Calculated properties

When ordered SrPt2Ge1.5Si0.5 (P-4m2, #115) is calculated with DFT-r2SCAN, the mean net atomic charge of Sr from Bader analysis is 1.42 e, the mean net atomic charge of Pt from Bader analysis is -1.14 e, the mean net atomic charge of Ge from Bader analysis is 0.33 e and the mean net atomic charge of Si from Bader analysis is 0.70 e.
We ran DFT-r2SCAN on Pd13In3 (Amm2, #38) and found that its nearest-neighbour Pd–In distance is 2.72 Å and its distance between nearest palladium atoms is 2.74 Å.
When ordered AuI0.5Br0.5 (P2/c, #13) is calculated with r2SCAN+rVV10, the mean atoms-in-molecules (AIM) basin volume for Au is 26.2 Å³, the mean atoms-in-molecules (AIM) basin volume for I is 37.2 Å³ and the mean atoms-in-molecules (AIM) basin volume for Br is 31.7 Å³.
When YNi2GeP (I4mm, #107) is calculated with DFT-r2SCAN, the stiffness coefficient c11 is 246 GPa, the stiffness coefficient c12 is 66.4 GPa, the stiffness coefficient c13 is 107 GPa, the stiffness coefficient c33 is 224 GPa, the stiffness coefficient c44 is 89.3 GPa and the stiffness coefficient c66 is 58.1 GPa.
We ran DFT-r2SCAN on SrTi(AsO4)2 (C2/m, #12) and found that its bulk modulus B is 64 GPa.
We ran DFT-r2SCAN on ScAs (P6_3/mmc, #194) and found that its volume-normalized absorption cross section of a small nanosphere in water (400–700 nm) is 12 μm²/μm³ and its volume-normalized absorption cross section of a small nanosphere in water (700–1350 nm) is 4.9 μm²/μm³.
In the lab, ErPd2Sn (Fm-3m) shows a volume of 18.73 Å³/atom (diffraction). We ran DFT-r2SCAN on Heusler ErPd2Sn and found that its V/N is 18.8 Å³ per atom.
When cuprosklodowskite (CuU2Si2O10(OH)2·6H2O) is calculated with r2SCAN shifted to the HSE06 gap, the RI at 589 nm (vibration direction 3° from b) is 1.65, the RI at 589 nm (almost normal to the bc plane) is 1.66 and the refractive index (589 nm, 23° from c) is 1.72.